{"compound": "CoNiAg4", "space_group": "P4/mmm, tetragonal", "method": "HSE06 hybrid DFT", "remark": "doubtful", "ΔE_f [eV/atom]": 0.1}
{"compound": "cristobalite-type AlPO4", "space_group": "I-4", "system": "+2.25% uniaxial strain along [100]", "observed": "unstrained AlPO4 (P3121): volume = 12.89 Å³/atom (diffraction)", "method": "PET-MAD-S 1.6 (machine-learned potential)", "atomic volume [A^3/atom]": 16}
{"compound": "Ti2RuSi2", "space_group": "Immm, orthorhombic", "system": "+1.6% isotropic strain within the (001) plane", "method": "DFT (PBEsol)", "atomic volume [A^3/atom]": 15}
{"compound": "hexagonal diamond Si", "system": "+1% axial strain along [0001] at fixed cross-section", "observed": "unstrained Si (Fd-3m): smallest direct gap = 3.48 eV", "method": "WC", "computed direct band gap [eV]": 1.040}
{"compound": "LiGeF3", "space_group": "R3m, rhombohedral", "method": "r2SCAN meta-GGA", "length of lattice vector a [angstrom]": 5.615, "crystal density [g cm⁻³]": 3.469, "⟨d_NN⟩ [angstrom]": 1.909}
{"compound": "tungstenite (WS2)", "space_group": "P6_3/mmc, hexagonal", "system": "+1% isotropic strain within the (0001) plane", "observed": "WS2 (P63/mmc): highest zone-centre phonon = 438 cm⁻¹ (at 300 K, by infrared reflectance, on a pressed pellet)", "method": "rev-vdW-DF2", "remark": "without LO-TO splitting", "maximum zone-center phonon frequency (no LO-TO splitting) [cm^-1]": 426}
{"compound": "In3GaSe2S2", "space_group": "R3m", "system": "+2% biaxial strain in the (0001) plane, other dimensions held", "method": "N12-SX", "computed bandgap [eV]": 1.3}
{"compound": "CsLi2LaI6", "space_group": "R3, rhombohedral", "method": "DFT (PBEsol)", "remark": "doubtful", "orientationally averaged effective hole mass (harmonic average) [m0]": 1.300}
{"compound": "HfSn2", "space_group": "Cmcm, orthorhombic", "method": "HSE06 hybrid DFT", "atomic volume [A^3/atom]": 23}
{"compound": "Ga4Al2BSb7", "space_group": "R3m, rhombohedral", "method": "r2SCAN meta-GGA", "atomic volume [A^3/atom]": 28}
{"compound": "GaSF", "space_group": "P3m1, trigonal", "method": "AFQMC", "cohesive energy (E_coh) [eV/atom]": 3.913}
{"compound": "TeF6", "space_group": "Im-3m, cubic", "system": "under 8 GPa", "method": "r2SCAN+D3(BJ)", "atomic volume [A^3/atom]": 14}
{"compound": "TiRu2CN2", "space_group": "P-3m1, trigonal", "method": "HSEsol", "DOS within ~0.2 eV of E_F [states/eV per atom]": 0.297}
{"compound": "Fr5CuO2Se", "space_group": "P4/mmm, tetragonal", "system": "using the Fr5CuO2Po cell parameters", "method": "N12-SX", "computed bandgap [eV]": 1.5}
{"compound": "KIF2", "space_group": "P6_3/mmc, hexagonal", "system": "-3% isotropic strain within the (10-10) plane", "method": "WC", "lowest zone-center optical phonon frequency (negative if imaginary) [cm^-1]": -29.50}
{"compound": "C5Si3", "space_group": "Pm, monoclinic", "method": "HSE06 hybrid DFT", "ΔE_f [eV/atom]": 0.1}
{"compound": "HfRh", "space_group": "Pmma, orthorhombic", "observed": "HfRh (phase not stated): formation enthalpy = -191.6 kJ/mol (standard enthalpy, calorimetry at 1400 K, high-temperature mixing calorimetry)", "method": "r2SCAN meta-GGA", "ΔE_f [eV/atom]": -0.9}
{"compound": "NbAu", "space_group": "Pmma, orthorhombic", "method": "DFT (PBEsol)", "remark": "without LO-TO splitting", "maximum zone-center phonon frequency (no LO-TO splitting) [cm^-1]": 206}
{"compound": "Sc3RhGa2", "space_group": "P4/mmm", "method": "MS2", "DOS within ~0.2 eV of E_F [states/eV per atom]": 0.457}
{"compound": "Sr3VPO8", "space_group": "R3m, rhombohedral", "system": "under 5 GPa", "method": "r2SCAN+D3(BJ)-ATM", "atomic volume [A^3/atom]": 13}
{"compound": "FeRh2Sn", "space_group": "I4/mmm, tetragonal", "method": "r2SCAN meta-GGA", "remark": "not the ground state", "atomic volume [A^3/atom]": 15}
{"compound": "InBr2I", "space_group": "P-1, triclinic", "system": "under 2 GPa", "method": "PET-OMat-S+D3(BJ) (machine-learned potential)", "lowest zone-center optical phonon frequency (negative if imaginary) [cm^-1]": 38.24}
{"compound": "GeSi5C2", "space_group": "Pmm2", "system": "+2.4% uniaxial strain along [100]", "method": "r2SCAN meta-GGA", "length of lattice vector a [angstrom]": 3.459, "unit cell dimension b [angstrom]": 3.555, "cell length c [angstrom]": 9.812, "crystal density [g cm⁻³]": 3.263, "⟨d_NN⟩ [angstrom]": 2.106, "min. Si–1NN distance [angstrom]": 1.974}
{"compound": "AgGaSn2", "space_group": "P4/mmm, tetragonal", "method": "SCAN+rVV10", "atomic volume [A^3/atom]": 22}